- filled skutterudite PrFe<sub>4</sub>P<sub>12</sub>: r²SCAN+D3 isotropic modulus of rigidity 134 GPa, Young's modulus (isotropic average) 318 GPa, isotropic Poisson's ratio 0.190, C<sub>11</sub> 361 GPa, C<sub>12</sub> 76.2 GPa, C<sub>13</sub> 76.2 GPa
- Pb5Ge3O11 [P3]: PBE0 isotropic modulus of rigidity 21.3 GPa, Young's modulus (isotropic average) 52.4 GPa, isotropic Poisson's ratio 0.230, C<sub>11</sub> 64.1 GPa, C<sub>12</sub> 23.2 GPa, C<sub>13</sub> 11.5 GPa [lab value: shear modulus 23.91 GPa (trigonal, single crystal, 298 K, Hill average of single-crystal constants, adiabatic, resonance), Poisson's ratio 0.248 (trigonal, single crystal, 298 K, Hill average of single-crystal constants, adiabatic, resonance), C11 67.8 GPa (298 K, ultrasonic pulse superposition), C12 25.7 GPa (298 K, ultrasonic), C13 18.9 GPa (298 K, ultrasonic)]
- Co1 P3 [Im-3, no. 204]: DFT (PBE) isotropic modulus of rigidity 117 GPa, Young's modulus (isotropic average) 278 GPa, isotropic Poisson's ratio 0.191, C<sub>11</sub> 316 GPa, C<sub>12</sub> 66.8 GPa, C<sub>13</sub> 66.8 GPa
- alunite (KAl<sub>3</sub>(SO<sub>4</sub>)<sub>2</sub>(OH)<sub>6</sub>): HSE06+D3 isotropic modulus of rigidity 57.1 GPa, Young's modulus (isotropic average) 135 GPa, isotropic Poisson's ratio 0.179, C<sub>11</sub> 202 GPa, C<sub>12</sub> 51.4 GPa, C<sub>13</sub> 28.9 GPa
- MnP-type NiSi [Pnma]: DFT-LDA isotropic modulus of rigidity 92.4 GPa, Young's modulus (isotropic average) 240 GPa, isotropic Poisson's ratio 0.296, C<sub>11</sub> 310 GPa, C<sub>12</sub> 189 GPa, C<sub>13</sub> 114 GPa [lab value: NiSi (Pnma): Young's modulus 132 GPa (average in polycrystalline thin film)]
- Eu [Im-3m, no. 229]: DFT (PBEsol) isotropic modulus of rigidity 9.60 GPa, Young's modulus (isotropic average) 24.0 GPa, isotropic Poisson's ratio 0.251, C<sub>11</sub> 20.0 GPa, C<sub>12</sub> 14.1 GPa, C<sub>13</sub> 14.1 GPa [lab value: Eu (bcc, Im-3m): shear modulus 7.9 GPa (300 K), Young's modulus 18.2 GPa, Poisson's ratio 0.152]
- rocksalt RbI [Fm-3m, no. 225]: vdW-DF2 isotropic modulus of rigidity 5.59 GPa, Young's modulus (isotropic average) 14.4 GPa, isotropic Poisson's ratio 0.292, C<sub>11</sub> 29.5 GPa, C<sub>12</sub> 2.6 GPa, C<sub>13</sub> 2.6 GPa [lab value: shear modulus 4.99 GPa (rock salt, 295 K, Hill average of measured single-crystal constants, ultrasonic pulse), Young's modulus 13 GPa (polycrystal, 298 K), Poisson's ratio 0.304 (rock salt, 295 K, Hill average of measured single-crystal constants, ultrasonic pulse), C11 25.83 GPa (NaCl structure, single crystal, 298 K, adiabatic, ultrasonic), C12 3.82 GPa (cubic, single crystal, 300 K)]
- monoclinic CsH<sub>2</sub>PO<sub>4</sub> [P2<sub>1</sub>/m, no. 11]: DFT (PBEsol) isotropic modulus of rigidity 10.4 GPa, Young's modulus (isotropic average) 27.2 GPa, isotropic Poisson's ratio 0.312, C<sub>11</sub> 105 GPa, C<sub>12</sub> 10.2 GPa, C<sub>13</sub> 11.4 GPa
- A15 V<sub>3</sub>Si: RPBE isotropic modulus of rigidity 51.2 GPa, Young's modulus (isotropic average) 141 GPa, isotropic Poisson's ratio 0.374, C<sub>11</sub> 234 GPa, C<sub>12</sub> 162 GPa, C<sub>13</sub> 162 GPa [lab value: Young's modulus 213 GPa (ultrasonic), Poisson's ratio 0.298, C11 287.3 GPa (A15, single crystal, 298 K), C12 120.9 GPa (A15, single crystal, 298 K)]
- Cl1 Cr1 O1 [Pmmn, no. 59]: LAK isotropic modulus of rigidity 40.6 GPa, Young's modulus (isotropic average) 99.9 GPa, isotropic Poisson's ratio 0.231, C<sub>11</sub> 209 GPa, C<sub>12</sub> 42.1 GPa, C<sub>13</sub> 28.7 GPa
- euclase (BeAlSiO<sub>4</sub>(OH)): vdW-DF2 isotropic modulus of rigidity 90.5 GPa, Young's modulus (isotropic average) 224 GPa, isotropic Poisson's ratio 0.236, C<sub>11</sub> 262 GPa, C<sub>12</sub> 74.6 GPa, C<sub>13</sub> 93.9 GPa
- trippkeite CuAs<sub>2</sub>O<sub>4</sub>: PBE0 isotropic modulus of rigidity 15.1 GPa, Young's modulus (isotropic average) 37.3 GPa, isotropic Poisson's ratio 0.238, C<sub>11</sub> 20.3 GPa, C<sub>12</sub> 14.1 GPa, C<sub>13</sub> 10.4 GPa
- rhombohedral Bi<sub>2</sub>Te<sub>3</sub>: rev-vdW-DF2 isotropic modulus of rigidity 18.3 GPa, Young's modulus (isotropic average) 45.2 GPa, isotropic Poisson's ratio 0.237, C<sub>11</sub> 65.1 GPa, C<sub>12</sub> 16.5 GPa, C<sub>13</sub> 18.8 GPa [lab value: shear modulus 18 GPa (polycrystal, 300 K, resonant ultrasound), Young's modulus 47 GPa (polycrystal, 300 K, resonant ultrasound), C11 68.47 GPa (single crystal, 300 K), C12 21.8 GPa (280 K, ultrasound), C13 27.04 GPa (single crystal, 300 K)]
- chalcopyrite CdGeAs<sub>2</sub>: HSE06 hybrid DFT isotropic modulus of rigidity 32.4 GPa, Young's modulus (isotropic average) 82.6 GPa, isotropic Poisson's ratio 0.277, C<sub>11</sub> 94.0 GPa, C<sub>12</sub> 45.5 GPa, C<sub>13</sub> 48.1 GPa [lab value: shear modulus 29.5 GPa, Young's modulus 74 GPa, Poisson's ratio 0.315, C11 98 GPa (single crystal), C12 60.5 GPa (single crystal), C13 59.7 GPa (tetragonal, single crystal, 298 K)]
- sinoite (Si<sub>2</sub>ON<sub>2</sub>): r²SCAN+D4 isotropic modulus of rigidity 102 GPa, Young's modulus (isotropic average) 241 GPa, isotropic Poisson's ratio 0.188, C<sub>11</sub> 315 GPa, C<sub>12</sub> 70.0 GPa, C<sub>13</sub> 46.6 GPa [lab value: shear modulus 100 GPa (ceramic, 99.6% dense), Young's modulus 230 GPa (ceramic, extrapolated to zero porosity, MgO additive, ultrasonic phase comparison), Poisson's ratio 0.2 (polycrystal, 100% dense, ultrasonic pulse-echo overlap and resonance)]
- magnesite (MgCO<sub>3</sub>): HSEsol isotropic modulus of rigidity 72.0 GPa, Young's modulus (isotropic average) 180 GPa, isotropic Poisson's ratio 0.249, C<sub>11</sub> 273 GPa, C<sub>12</sub> 79.7 GPa, C<sub>13</sub> 62.7 GPa [lab value: shear modulus 68 GPa (Voigt-Reuss-Hill average of ultrasonic constants), Young's modulus 169.7 GPa (magnesite), Poisson's ratio 0.247 (magnesite), C11 262 GPa (Brillouin scattering), C12 75.6 GPa (magnesite, 298 K), C13 58.8 GPa (magnesite, 298 K)]